Computed values

compound & space group & case & method & calculated minimum direct band gap [eV] & observed \\
\hline
HgNO2 & P21/c & at 1.5 GPa & DFT (LDA) & 1.925 & - \\
Al2SrTe4 & I422 & (001)-plane biaxial strain: -1.5% & hybrid DFT (HSE06) & 2.301 & - \\
Br2HLu & P63/mmc & - & rVV10 & 3.495 & - \\
CdMg5O6 & Amm2 & at the lattice parameters of Mg5ZnO6 & r2SCAN50 & 7.486 & - \\
chalcopyrite As2MgSi & - & (110)-plane biaxial strain: -1% & DFT (r2SCAN) & 1.453 & unstrained As2MgSi (I-42d): band gap = 1.83 eV \\
HfO3Sr & R-3 & (0001)-plane biaxial strain: -1% & hybrid DFT (HSE06) & 6.366 & HfO3Sr (Pnma): band gap = 6.1 eV (film, spectroscopic ellipsometry) \\
C2SiTi & R3m & uniaxial [0001] strain of +0.5% & hybrid DFT (HSE06) & 2.180 & - \\
GeMg6O8 & Fm-3m & - & r2SCAN0 & 7.386 & - \\
Al5As2P2Sb & I-4m2 & at the lattice parameters of Ga5P2As2Sb & hybrid DFT (HSE06) & 1.611 & - \\
O3Te & P6322 & - & hybrid DFT (HSE06) & 2.080 & - \\
ordered BaS0.25Se0.75 & Cmmm & - & hybrid DFT (HSE06) & 2.881 & - \\
Al2BrClS2 & Cm & - & HSE06+D3 & 4.491 & - \\
IrSb3 & Im-3 & biaxially strained by -2.4% in the (111) plane, cell otherwise fixed & hybrid DFT (HSE06) & 0.886 & - \\
ordered Sn0.125Ge0.625Si0.25 & Pmm2 & - & r2SCAN-L & 0.397 & - \\
Ag2O3Si & P21/c & - & HSEsol+SOC & 1.728 & - \\
Ba2F5Fr & I4/mmm & at the lattice parameters of FrPb2F5 & DFT (r2SCAN) & 6.718 & - \\
B2NP & I-42d & at 3 GPa & M08-SO & 5.850 & - \\
ZnTe & P6422 & - & HSEsol & 1.231 & ZnTe (cubic, F-43m): band gap = 2.25 eV (300 K) \\
As2CsMg4P & P4/mmm & biaxially strained by +2% in the (100) plane, cell otherwise fixed & DFT (PBEsol) & 1.279 & - \\
AsFeTe & P21/c & uniaxial [010] strain of -1% & DFT (r2SCAN) & 0.922 & - \\
Au2Cs3P2Rb & Pm & (001)-plane biaxial strain: -1.5% & DFT (r2SCAN) & 1.033 & - \\
HfS3SeZr & Pm & uniaxial [001] strain of +1% & rVV10 & 0.868 & - \\
AsRb3Se4 & I-43m & - & DD-r2SCANH & 3.285 & - \\
LaAuS2 & R-3m & - & DFT (r2SCAN) & 2.832 & - \\